At the Tersoff (force field) level, 2H-germanium (biaxially strained by +2.4% in the (0001) plane) (remark: without LO-TO splitting) shows a highest zone-center phonon frequency of 322 cm-1. When unstrained Ge (4-layer polytype, P63/mmc) is measured, the highest zone-centre phonon is 299 cm⁻¹ (powder, Raman). According to DFT-PBEsol, Al7Zn (P4/mmm, no. 123) (remark: without LO-TO splitting) has a highest zone-center phonon frequency of 323 cm-1. According to DFT-PBEsol, ZnCdO2 (P3m1, no. 156) (uniaxial strain ε = -3% along [0001]) (remark: without LO-TO splitting) has a highest zone-center phonon frequency of 546 cm-1. At the DFT-PBE level, Cu3HgC (Pm-3m) (remark: without LO-TO splitting) shows a highest zone-center phonon frequency of 549 cm-1.